Calculated properties

HSE06+D3 run on ZrF₄ (Ccce), ultrathin sheet, 1-layer finished: E_vac − E_VBM = 11.54 eV
rev-vdW-DF2 run on ZrSe₂ (P6̄m2), ultrathin sheet, 3 layers thick (remark: doubtful) finished: E_vac − E_VBM = 5.77 eV [measured: ZrSe2 (P-3m1): ionisation energy = 6.12 eV (single crystal, (001) face, photoemission)]
DFT-PBEsol run on Al₃Ga₂AsSb₄ (Cm), (010) surface, film 4.3 angstroms in thickness finished: E_vac − E_VBM = 5.12 eV
DFT-r2SCAN run on ZnHgBeTe₃ (Imm2), (010) surface, film 6.4 angstroms in thickness finished: E_vac − E_VBM = 5.14 eV
DFT-PBEsol run on Cs2NiCl5 (I4mm), (100) surface, 14.4 Å film finished: E_vac − E_VBM = 6.12 eV
DFT-PBEsol run on WGaInO₆ (P4̄2₁m), (100) surface, film 9.4 angstroms in thickness finished: E_vac − E_VBM = 7.44 eV
HSE06@PBE run on MgS (P63mc), (10-10) surface, 3.5 Å film finished: E_vac − E_VBM = 5.44 eV
DFT-r2SCAN run on NbRhO₄ (P2/c), (010) surface, film 11.4 angstroms in thickness finished: E_vac − E_VBM = 6.77 eV